We ran r²SCAN+U on SrMn3O6 [Cc] and found that its density-of-states mass of conduction electrons is 5.9 m_0, its NC (300 K) is 3.6e+20 cm⁻³, its energy distance to the next-lowest conduction band with the same spin orientation is 0.00 eV, its spin splitting between the conduction band edges is 1.17 eV, its hole effective mass mp* is 8.5 m_0 and its hole DOS effective mass is 9.1 m_0. We ran r²SCAN+U on CeMgInBr6 [P-31c] and found that its absolute difference between majority- and minority-spin VBM energies is 0.15 eV and its opposite-spin CBM relative to the overall CBM is 0.85 eV. When SrYAgBr6 [P-31c] is calculated with r²SCAN+rVV10, the energy above hull (E_hull) is 32 meV/atom, the atomization energy per atom is 3.86 eV per atom and the density is 4.33 g cm⁻³. We ran r²SCAN on CaCd3O4 [Pm-3m] and found that its calculated Eg is 0.44 eV. When PuPt2 [Fd-3m] is calculated with r²SCAN, the cell volume per atom is 19.1 Å^3/atom. In the lab, it shows a volume of 18.53 Å³/atom (diffraction). When tetragonal spinel manganese orthotitanate is calculated with r²SCAN+U, the total magnetic moment per atom is 0.00 μ_B/atom. In the lab, Mn2TiO4 (spinel, Fd-3m) shows a saturation moment per atom of 0.0643 μB. When TlHPO3 [P2_1/c] is calculated with r²SCAN, the bulk modulus B is 20 GPa. When VIrPt2 [P4/mmm] is calculated with r²SCAN, the cell volume per atom is 14.4 Å^3/atom. When Fe4CoRhSi2 [P-4m2] is calculated with r²SCAN, the real dielectric function ε1(633 nm) is -1.0 and the imaginary part of the dielectric function at 633 nm is 31. When Ca2Cu(Te2O4F2)(TeO3)2 [P-1] is calculated with r²SCAN, the me* (14° from [100]) is 44 m_0. We ran r²SCAN+rVV10 on (CNS3Br)(AsF6) [P-1] and found that its ⟨V_Bader⟩(C) is 7.6 Å^3, its ⟨V_Bader⟩(As) is 5.0 Å^3, its ⟨V_Bader⟩(N) is 16.0 Å^3, its ⟨V_Bader⟩(S) is 21.4 Å^3, its ⟨V_Bader⟩(Br) is 31.4 Å^3 and its ⟨V_Bader⟩(F) is 14.9 Å^3. We ran r²SCAN on BaGeTeO6 [P-6c2] and found that its density-of-states mass of conduction electrons is 0.52 m_0, its NC (300 K) is 9.3e+18 cm⁻³, its energy separation to the next conduction band is 0.49 eV, its hole effective mass mp* is 2.4 m_0, its hole DOS effective mass is 3.8 m_0 and its effective valence band density of states (300 K) is 1.9e+20 cm⁻³. When Sc2Ir2GaAl3 [Cm] is calculated with r²SCAN, the ΔHf is -0.88 eV per atom. We ran HSE06 on YbZrSi2O7 [C2] and found that its calculated smallest direct gap is 1.99 eV, its calculated energy gap including spin-orbit interaction is 1.45 eV and its calculated lowest direct energy gap with spin–orbit effects is 1.45 eV. When Ag3GaAl2 [Pmmn] is calculated with r²SCAN, the cell volume per atom is 16.5 Å^3/atom. We ran r²SCAN on ScPdGa3 [Pm-3m] and found that its real dielectric function ε1(633 nm) is 0.98 and its imaginary part of the dielectric function at 633 nm is 21. When La2PdCu3 [Pmm2] is calculated with r²SCAN, the EFG tensor eigenvalue Vzz for Pd is 9.11 ×10²¹ V/m², the asymmetry parameter η of the Pd EFG tensor is 0.33, the absolute value of the nuclear quadrupole coupling constant of palladium is 145 MHz and the Pd NQR frequency ν_NQR (highest line) is 42.7 MHz. We ran HSE06 on Ba5Bi2AsO [Cmc2_1] and found that its calculated energy gap including spin-orbit interaction is 0.00 eV. We ran r²SCAN+rVV10 on Cu2CrS4 [I-42m] and found that its m* of holes parallel to the (001) plane is 0.62 m_0. We ran r²SCAN on K2Hg(SeO3)2 [R-3m] and found that its calculated lowest direct energy gap with spin–orbit effects is 2.62 eV. When PdSb2O6 [P42/mnm] is calculated with r²SCAN, the ⟨V_Bader⟩(Pd) is 13.7 Å^3, the ⟨V_Bader⟩(Sb) is 9.2 Å^3 and the ⟨V_Bader⟩(O) is 12.6 Å^3. When Sr6YCr(BO3)6 [R-3] is calculated with r²SCAN+U shifted to the HSE06 gap, the zero-frequency electronic refractive index is 1.73, the electronic part of the relative permittivity (εel) is 2.98, the RI at 589 nm is 1.74, the static electronic birefringence is 0.016, the birefringence at a wavelength of 589 nm is 0.017 and the Abbe coefficient is 60. When CsCuTeBr6 [C2] is calculated with r²SCAN+rVV10 shifted to the HSE06 gap, the zero-frequency electronic refractive index is 2.21, the electronic part of the relative permittivity (εel) is 4.89, the RI at 589 nm is 2.61, the static electronic birefringence is 0.149, the birefringence at a wavelength of 589 nm is 0.552 and the direct-transition absorption onset at α = 1 × 10⁴ cm⁻¹ is 2.26 eV. We ran r²SCAN+rVV10 on C6H18ClN3O7S [P31c] and found that its m* of holes parallel to the (001) plane is 15 m_0 and its hole mass parallel to the c-axis is 19 m_0.